DFT results

## tetragonal Cr5MgS8 (I-4m2), neutral interstitial Mg (Mg_i), 28 atoms per supercell, pure elements as reference
optB86b-vdW results
remark: doubtful: it includes the strain energy of another functional's geometry
E_form: -0.98 eV

## BaPdI4O12 (P1), Sn substituting for I (site 3 of 4), 12.5% Sn
PBEsol+DMFT results
largest long-lived d-shell local moment in the paramagnetic state: 0.972 Bohr magnetons
largest instantaneous d-electron local moment: 1.271 Bohr magnetons

## tetragonal CuAsO4 (I-4), neutral interstitial H atom (H_i), 24 atoms per supercell, pure elements as reference
LDA results
remark: doubtful: it includes the strain energy of another functional's geometry
E_form: -1.86 eV

## Rb2LiAsO4 (Cmc21)
HSE06 results
cell parameter a: 5.825 Å
unit-cell parameter b: 11.87 Å
lattice parameter c: 7.900 Å
expt.: a = 5.821, b = 11.711, c = 7.924 Å (diffraction, on the paper's own axes)

## BaMnCO3F2 (P63/m), neutral Ba vacancy, 48-atom cell
GAM results
total spin moment ms of the cell: 28 Bohr magnetons

## L12 Cu3Pt, Li substituting for Pt (LiPt), 1/8 substitution
PET-OMat-S (machine-learned potential) results
substitutional energy: 0.25 eV

## tetragonal Al6NiIrRu4 (P4mm), neutral missing Ru atom (VRu) (site 3 of 4), 48-atom host supercell
LDA results
density of electronic states g(E) within roughly 0.4 eV on either side of the Fermi level: 0.520 states/eV per atom

## Pt2Ta, (001) slab, ~10 Å thick, outermost Pt replaced by Pd
WC results
density of electronic states g(E) within roughly 0.2 eV on either side of the Fermi level: 0.796 states/eV per atom